Crystal, Space group, Case, experiment, Method, Remark, Result
potassium tetraoxorhenate(VII), I4₁/a, -, "a = 5.674, c = 12.696 Å (powder XRD)", DFT (r2SCAN), -, a-axis length 5.697 Å; unit-cell parameter c 12.51 Å
Co₅Cu₂Al₇, P4/mmm, "Zn substitutional on Al (ZnAl) (site 1 of 4), doped with 14.3% zinc", -, DFT (r2SCAN), -, a-axis length 2.813 Å; unit-cell parameter c 20.70 Å; average distance from the dopant site to its 13 nearest neighbors 2.631 Å; volume change per atom -0.097 %
ullmannite-type IrSbSe, P213, "Bi substituting for Sb, 1 in 8", -, DFT (r2SCAN), -, a-axis length 6.246 Å; average distance from the dopant site to its 4 nearest neighbors 2.679 Å; volume change per atom 0.763 %
Rb₂LiHgF₆, Fm3̄m, -, -, DFT-PBEsol, -, a-axis length 8.467 Å; density ρ 5.390 g cm⁻³; ⟨dNN⟩ 2.253 Å; average distance from Rb to its 12 nearest neighbors 2.994 Å
WMoSSe₃, Pm, -, -, r²SCAN+D3(BJ), -, a-axis length 5.657 Å; lattice constant b 3.268 Å; unit-cell parameter c 12.90 Å; density ρ 7.643 g cm⁻³; ⟨dNN⟩ 2.465 Å; lattice angle β of the conventional cell 90.03 °
LiYPtGe, F4̄3m, -, -, hybrid DFT (HSE06), -, a-axis length 6.486 Å; density ρ 8.850 g cm⁻³; ⟨dNN⟩ 2.809 Å; average distance from Y to its 8 nearest neighbors 2.809 Å
Mg₂Ga, P31c, "Si substitutional on Ga (SiGa) (9-fold site), substituted fraction x = 1/18", -, DFT-PBEsol, "doubtful: the cells may differ in a second way, such as a distortion that only some of them made, so their differences needn't come from the stated change", a-axis length 7.773 Å; unit-cell parameter c 6.742 Å
TlSbSe₂, P1, "S substitutional on Se (SSe) (site 2 of 4), substituted fraction x = 1/24", -, DFT (r2SCAN), -, a-axis length 4.125 Å; lattice constant b 9.205 Å; unit-cell parameter c 12.97 Å; average distance from the dopant site to its 5 nearest neighbors 3.024 Å; volume change per atom -0.222 %
Mg₂Cu₃Ga, P6₃/mmc, "Sn substitutional on Ga (SnGa), doped with 25% tin", -, DFT (r2SCAN), -, a-axis length 5.064 Å; unit-cell parameter c 8.046 Å; average distance from the dopant site to its 6 nearest neighbors 2.619 Å; volume change per atom 2.638 %
TaW₃, P4/mmm, -, -, DFT (r2SCAN), -, a-axis length 4.518 Å; unit-cell parameter c 3.195 Å
CoNi₃Al₄, P4/mmm, "Au substitutional on Co (AuCo), substituted fraction x = 1/8", -, DFT (r2SCAN), -, a-axis length 5.726 Å; unit-cell parameter c 2.892 Å; average distance from the dopant site to its 8 nearest neighbors 2.585 Å; volume change per atom 1.251 %
MgVO₃, Cmcm, "In substitutional on Mg (In_Mg), substituted fraction x = 1/6", -, hybrid DFT (HSE06), -, a-axis length 5.291 Å; lattice constant b 10.28 Å; unit-cell parameter c 5.242 Å; average distance from the dopant site to its 5 nearest neighbors 2.201 Å; volume change per atom 3.143 %
A15 V₃Pd, Pm3̄n, "Si substitutional on Pd (Si_Pd), doped with 12.5% silicon", -, DFT (r2SCAN), -, a-axis length 4.767 Å; average distance from the dopant site to its 12 nearest neighbors 2.589 Å; volume change per atom -0.864 %
Ag₂MnSbSe₄, Pmn2₁, -, -, DFT-PBEsol, -, a-axis length 8.740 Å; lattice constant b 6.991 Å; unit-cell parameter c 6.758 Å
germanium, P4₃2₁2, "substitutional W dopant (WGe) (site 1 of 2), substituted fraction x = 1/48", -, hybrid DFT (HSE06), -, a-axis length 5.947 Å; unit-cell parameter c 7.071 Å; average distance from the dopant site to its 4 nearest neighbors 2.527 Å; volume change per atom 0.012 %
fergusonite lutetium orthoniobate, C2/c, "Bi substitutional on Nb (BiNb), substituted fraction x = 1/4", -, hybrid DFT (HSE06), -, a-axis length 7.086 Å; lattice constant b 10.90 Å; unit-cell parameter c 5.092 Å; average distance from the dopant site to its 4 nearest neighbors 2.000 Å; volume change per atom 1.848 %
mercuric telluride, Cm, -, HgTe (F-43m): density 8.17 g/cm³, DFT (r2SCAN), -, a-axis length 8.043 Å; lattice constant b 4.649 Å; unit-cell parameter c 11.74 Å; density ρ 7.651 g cm⁻³; ⟨dNN⟩ 2.846 Å; average distance from Te to its 4 nearest neighbors 2.849 Å
LaRhP, I4₁md, "Ba substitutional on La (BaLa), substituted fraction x = 1/10", -, DFT (r2SCAN), -, a-axis length 4.174 Å; unit-cell parameter c 14.30 Å; average distance from the dopant site to its 12 nearest neighbors 3.248 Å; volume change per atom 1.051 %
AgGaSn₂, P4/mmm, -, -, DFT (r2SCAN), -, a-axis length 3.263 Å; unit-cell parameter c 8.409 Å
fcc Ir, Fm-3m, -, "a = 3.84 Å (fcc, 298 K)", DFT (r2SCAN), -, a-axis length 3.853 Å
Ru5CuAl6, C2/m, "Pb substituting for Al (next to 6 Al, 2 Cu and 6 Ru), 1 in 12", -, DFT (r2SCAN), -, a-axis length 7.416 Å; lattice constant b 12.71 Å; unit-cell parameter c 4.224 Å; average distance from the dopant site to its 14 nearest neighbors 2.836 Å; volume change per atom 3.242 %
Ag₂CuSn, Pm, -, -, DFT (r2SCAN), -, a-axis length 5.861 Å; lattice constant b 4.604 Å; unit-cell parameter c 10.28 Å; lattice angle β of the conventional cell 90.75 °
stannite-type Cu₂HgGeS₄, -, "Si substitutional on Cu (SiCu), substituted fraction x = 1/8", -, DFT-PBEsol, -, a-axis length 5.431 Å; unit-cell parameter c 10.77 Å; average distance from the dopant site to its 4 nearest neighbors 2.409 Å; volume change per atom 1.817 %
C15 TaCo₂, Fd3̄m, "Cr substitutional on Ta (CrTa), substituted fraction x = 1/8", -, DFT (r2SCAN), -, a-axis length 6.728 Å; average distance from the dopant site to its 16 nearest neighbors 2.795 Å; volume change per atom -1.165 %
Ni3V2O8, Cmce, "N substituting for O (site 2 of 3), 1 in 16", -, DFT (r2SCAN), -, a-axis length 5.858 Å; lattice constant b 11.34 Å; unit-cell parameter c 8.196 Å; average nearest-neighbor distance at the doped site 1.766 Å; volume change per atom -0.634 %
Ti₂MoNi₉, P4/mmm, -, -, DFT (r2SCAN), -, a-axis length 3.578 Å; unit-cell parameter c 10.79 Å
Y₂CoNi₄Ge₃, P4̄m2, "Al substitutional on Ge (AlGe) (5-fold site), substituted fraction x = 1/9", -, DFT (r2SCAN), -, a-axis length 3.992 Å; unit-cell parameter c 9.737 Å; average distance from the dopant site to its 5 nearest neighbors 2.386 Å; volume change per atom 0.279 %
wurtzite indium(III) antimonide, -, -, "InSb (P63mc): a = 4.571, c = 7.522 Å (nanostructure, X-ray diffraction); InSb (zincblende, F-43m): density 5.74 g/cm³ (solid at the melting point)", DFT (r2SCAN), -, a-axis length 4.622 Å; unit-cell parameter c 7.617 Å; density ρ 5.575 g cm⁻³; ⟨dNN⟩ 2.837 Å; average distance from In to its 4 nearest neighbors 2.839 Å
LiBaOH, P4/nmm, "Na substitutional on Li (NaLi), substituted fraction x = 1/8", -, DFT (r2SCAN), -, a-axis length 3.915 Å; unit-cell parameter c 7.762 Å; average distance from the dopant site to its 5 nearest neighbors 2.194 Å; volume change per atom 1.893 %
TaSn₂S₄Se₂, -, two-dimensional structure, -, DFT (r2SCAN), -, a-axis length 3.607 Å; lattice constant b 19.74 Å; out-of-plane distance between the outermost atoms 3.151 Å
In₅Ga₃PAs₇, Pmm2, -, -, DFT (r2SCAN), -, a-axis length 4.181 Å; lattice constant b 8.356 Å; unit-cell parameter c 11.87 Å
Ta3W2, I4/mmm, -, -, DFT (r2SCAN), -, a-axis length 3.242 Å; unit-cell parameter c 16.22 Å